| Formula | Space group | System | Theory | Remark | Result | experimental value |
|---|---|---|---|---|---|---|
| CaSnF4 | P4/nmm | in the CaPbF4 lattice | HSE06@PBE | - | calculated smallest direct gap 4.514 eV | - |
| FeNiB2 | Imma | - | DFT-PBEsol | - | volume per atom 8 Å3/atom | - |
| FeCoNi | P3m1 | uniaxial strain ε = +2% along [0001] | MEAM (force field) | - | volume per atom 11 Å3/atom | - |
| Li2PbHfSe4 | Pmm2 | - | WC | - | volume per atom 23 Å3/atom | - |
| zinc-blende InP | - | - | DFT-r2SCAN | - | volume per atom 26 Å3/atom | volume = 25.27 Å³/atom (diffraction) |
| PtNiGeSi | P2_1 | uniaxially strained by -2.25% along [100], zero transverse strain | DFT (LDA) | - | DOS near E_F (about ±0.2 eV) 0.401 states/eV per atom; total energy per atom referenced to zero strain 5.650 meV atom⁻¹; uniaxial normal stress (compression negative) -5.984 GPa | - |
| Mo4FeSe8 | F-43m | - | MACE-MPA-0 (machine-learned potential) | - | volume per atom 21 Å3/atom | - |
| ordered KTa0.5Nb0.5O3 | Pm | - | mBJ | - | calculated bandgap energy 2.8 eV | KTa0.5Nb0.5O3 (alloy): band gap = 3.6 eV |
| PdCu3 | Pmmm | - | PET-OMat-S (machine-learned potential) | - | volume per atom 13 Å3/atom | PdCu3 (P4/mmm): volume = 12.50 Å³/atom (diffraction) |
| Cs2Fe2Cl3I3 | Cm | - | MACE-MPA-0 (machine-learned potential) | doubtful: it relaxed to a cell whose proportions differ from the given one's by over 8% | E_form -1.1 eV/atom | - |
| zinc-blende CdS | F-43m | - | DFT (LDA) | - | calculated smallest direct gap 0.865 eV | band gap = 2.42 eV (sphalerite, 298 K) |
| hexagonal InGaO3 | - | (11-20) biaxial strain, ε = -3% | WC | - | calculated bandgap energy 1.8 eV | unstrained InGaO3 (β-Ga2O3 type, C2/m): band gap = 3.3 eV (approximate) |
| RuPd | P4/mmm | - | DFT-PBE | - | DOS near E_F (about ±0.2 eV) 1.564 states/eV per atom; Fermi velocity averaged over the Fermi surface 3.901 10⁵ m/s | - |
| SnMoSe3Te | P3m1 | - | rev-vdW-DF2 | - | DOS near E_F (about ±0.2 eV) 0.289 states/eV per atom | - |
| Li4In2GaAs | R-3m | uniaxially strained by +1.6% along [11-20], zero transverse strain | SevenNet-0 (machine-learned potential) | - | total energy per atom referenced to zero strain 0.523 meV atom⁻¹; uniaxial normal stress (compression negative) 0.589 GPa | - |
| ScGe2SbS5 | P3m1 | - | rev-vdW-DF2 | - | E_form -0.8 eV/atom | - |
| Al2PAs | R3m | -1.5% uniaxial strain along [1-100], other dimensions held | r²SCAN+D3(BJ) | - | total energy per atom referenced to zero strain 2.486 meV atom⁻¹; uniaxial normal stress (compression negative) -2.464 GPa | - |
| Cu3Mn3PSb2 | P3m1 | - | DFT-PBEsol | - | total magnetic moment per atom 1.4 μB/atom | - |
| HgZnGaAs2 | P2/m | - | DFT-r2SCAN | - | DOS near E_F (about ±0.2 eV) 0.335 states/eV per atom | - |
| ordered GaAs0.2Sb0.8 | R3m | - | WC | doubtful | DOS near E_F (about ±0.2 eV) 0.027 states/eV per atom | - |
| Ga2AlPAs2 | Cm | (001) biaxial strain, ε = -2% | DFT-PBEsol | - | electron band mass 0.35 m0 | - |
| β-GaAlO3 | C2/m | - | RPBE | - | volume per atom 11 Å3/atom | - |
| α-SnSe | Pnma | - | DFT-HSE06 | - | calculated bandgap energy 1.0 eV | band gap = 0.8 eV (orthorhombic layered (GeS type), single crystal, 300 K, optical reflectance) |
| Se2MoO9 | Cmmm | - | PET-MAD-S 1.6 (machine-learned potential) | - | volume per atom 13 Å3/atom | - |